formula, space group, system, functional, result, experiment
Zr2N, P42/mnm, "Sn substituting for Zr, 1 in 16", r2SCAN, unit-cell edge length a 5.423 Å; cell length c 3.316 Å; average distance from the dopant site to its 3 nearest neighbors 2.540 Å; ΔV/V (per-atom volumes) 0.604 %, -
trigonal GaAlB2N4, No. 156, "zinc at the gallium position, 1-in-4 replacement", PBE, unit-cell edge length a 2.869 Å; cell length c 9.580 Å; average distance from the dopant site to its 4 nearest neighbors 1.934 Å; ΔV/V (per-atom volumes) -0.390 %, -
cubic HfZrMo4, No. 216, "vanadium at the zirconium position, 1-in-4 replacement", PBEsol, unit-cell edge length a 7.477 Å; average distance from the dopant site to its 16 nearest neighbors 3.110 Å; ΔV/V (per-atom volumes) -1.370 %, -
Al3GaN4, Pm-3m, "C substituting for N (next to 6 Al), 1 in 16", PBEsol, unit-cell edge length a 4.109 Å; average distance from the dopant site to its 6 nearest neighbors 2.054 Å; ΔV/V (per-atom volumes) 1.020 %, -
orthorhombic RhPtO4, No. 65, -, PBE, unit-cell edge length a 6.425 Å; unit cell dimension b 6.481 Å; cell length c 3.161 Å; ρ_calc 9.134 g/cm³; average nearest-neighbor distance 1.989 Å; mean Rh–neighbor distance (6 nearest neighbors) 1.998 Å, -
rhombohedral Ga3AlS6, No. 146, -, r2SCAN, unit-cell edge length a 6.115 Å; cell length c 16.59 Å, -
trigonal Zn4SSeTe2, No. 156, -, PBE, unit-cell edge length a 4.162 Å; cell length c 13.60 Å, -
rhombohedral SnPbSeTe, No. 160, "copper at the tin position, 1-in-7 replacement", rVV10, unit-cell edge length a 4.452 Å; cell length c 22.30 Å; average distance from the dopant site to its 6 nearest neighbors 3.122 Å; ΔV/V (per-atom volumes) -2.252 %, -
tetragonal Sc2CdS4, No. 141, "copper at the cadmium position, 1-in-4 replacement", PBEsol, unit-cell edge length a 7.450 Å; cell length c 10.63 Å; average distance from the dopant site to its 4 nearest neighbors 2.318 Å; ΔV/V (per-atom volumes) -2.900 %, -
enargite-type copper(I) tetrathiophosphate, -, -, r2SCAN, unit-cell edge length a 7.224 Å; unit cell dimension b 6.289 Å; cell length c 6.038 Å, "a = 7.289, b = 6.334, c = 6.083 Å (single crystal, 296 K, single-crystal XRD, on the paper's own axes)"
monoclinic In4AlPAs4, No. 8, -, PBE, unit-cell edge length a 7.409 Å; unit cell dimension b 4.278 Å; cell length c 17.65 Å, -
GdYSb2, R-3m, "Ca substituting for Gd, 1 in 7", PBE, unit-cell edge length a 4.420 Å; cell length c 21.64 Å; average distance from the dopant site to its 6 nearest neighbors 3.173 Å; ΔV/V (per-atom volumes) 0.564 %, -